DFT results

Within DFT (PBEsol), the (0001) surface plane of Mo3InSe3 (P63/m) (11.2 Å thick film) is found to have a γ_surf of 1.03 J/m².

Within DFT (PBEsol), RbAgB2F8 (Amm2) is found to have a maximum phonon frequency at Γ (simulation cell) of 1056 cm⁻¹.

The (100) surface plane of ThCr2Si2-type BaZn2P2 (4.0 Å thick film) was studied in r2SCAN+SOC (remark: doubtful: it includes the strain energy of another functional's geometry), where its γ_surf equals 0.66 J/m².

InGa2AlSb2As2 (Cm) was studied in DFT (r2SCAN), where its ΔH_f equals -0.33 eV per atom.

Within HSE06@PBE, the (100) surface plane of Si2CN4 (Aea2) (8.3 Å thick film) is found to have a theoretical E_g (direct) of 5.113 eV.

Within DFT (PBEsol), the (110) surface of B2 FeRh (Pm-3m) (10.6 Å film) is found to have a work function of 4.89 eV.

LaAgZnAs2 (P3m1) was studied in DFT (PBEsol), where its ΔH_f equals -0.68 eV per atom.

Measurements on bulk PtGa (B20, P213) find a band gap of 0 eV (a metal, no gap). The (001) surface plane of FeSi-type PtGa (9.9 Å thick film) was studied in DFT (r2SCAN), where its theoretical band gap E_g equals 0.00 eV.

Si-site P (site 2 of 5) in Pb3Si5 (Pmm2) (substituted fraction x = 1/20) was studied in DFT (PBEsol), where its substitutional energy equals -0.28 eV.

Mo-site vanadium in Li2ZrMoO6 (R3) (substituted fraction x = 1/4) was studied in DFT (PBEsol), where its a-axis length equals 5.204 Å, its lattice parameter c equals 13.99 Å, its average bond length at the dopant site (6 nearest neighbors) equals 1.900 Å and its relative change in mean atomic volume equals -1.536 %.

Within DFT (PBEsol), SrAgAu4 (Cmmm) is found to have a ΔH_f of -0.41 eV per atom.

The (11-20) surface of Hg2SSe (P3m1) (8.5 Å film) was studied in DFT (PBE), where its IP equals 5.52 eV.

Within DFT (PBE), the (10-10) surface plane of CsNiCl3-type CsCdBr3 (19.8 Å thick film) is found to have a γ_surf of 0.08 J/m².

Experiment gives bulk SiO2 (P42/mnm) an optical gap of 8.75 eV (single crystal, 290 K, optical absorption threshold). The (10-10) surface of alpha-quartz SiO2 (P3121) (5.7 Å film) was studied in DFT (r2SCAN), where its theoretical E_g (direct) equals 4.153 eV.

A neutral N vacancy (site 3 of 3) in YSc4N5 (R-3m) (supercell size: 30 atoms, reference: pure elements) was studied in vdW-DF2 (remark: doubtful: it includes the strain energy of another functional's geometry), where its E_form equals 4.06 eV.

Within SevenNet-l3i5 (machine-learned potential), Ge2MoCrTe6 (R3) (remark: doubtful: it includes the strain energy of another functional's geometry) is found to have a ΔH_f of -0.10 eV per atom.

Within MACE-MPA-0 (machine-learned potential), Sc4AlInN6 (Cm) is found to have a polycrystalline shear modulus in the Voigt-Reuss-Hill approximation of 135.2 GPa, an E_Hill of 331.6 GPa, a maximum phonon frequency at Γ (simulation cell) of 630.7 cm⁻¹ and an alloy formation enthalpy from the C2/m parent compounds Sc2AlN3 and Sc2InN3 of -1.058 meV atom⁻¹.

The (110) surface plane of tetragonal zircon BiVO4 (10.3 Å thick film) was studied in PW91, where its IP equals 7.61 eV.

Within DFT (PBEsol), the (110) surface plane of rock-salt NaBr (12.5 Å thick film) is found to have an IP of 5.98 eV.

Within DFT (LDA), the (11-20) surface plane of PbSiGe2 (P3m1) (8.3 Å thick film) is found to have a CBM depth below vacuum of 4.44 eV.

The (010) surface plane of B3SbAs2 (Imm2) (10.5 Å thick film) was studied in DFT (r2SCAN), where its γ_surf equals 1.62 J/m².

Within DFT (PBEsol), N-site Si (next to 3 Al and 1 In) in ordered In0.5Al0.5N (P3m1) (ε_biaxial = +1.6%, strain plane (0001) in the ordered-cell basis, Si doping level 25%) is found to have an a-axis length of 3.360 Å, a lattice parameter c of 6.105 Å, an average bond length at the dopant site (4 nearest neighbors) of 2.474 Å and a relative change in mean atomic volume of 13.12 %.

Within DFT (PBEsol), the (10-10) surface plane of Fe2Ni (P-3m1) (10.5 Å thick film) is found to have a work function of 4.30 eV.

Measurements on bulk ZrSiO4 (I41/amd) find a band gap of 7.1 eV (estimate from synchrotron-excited luminescence spectra). Within PBE0@PBE, the (110) surface plane of ZrSiO4 (I41/amd) (9.4 Å thick film) is found to have a theoretical band gap E_g of 7.15 eV.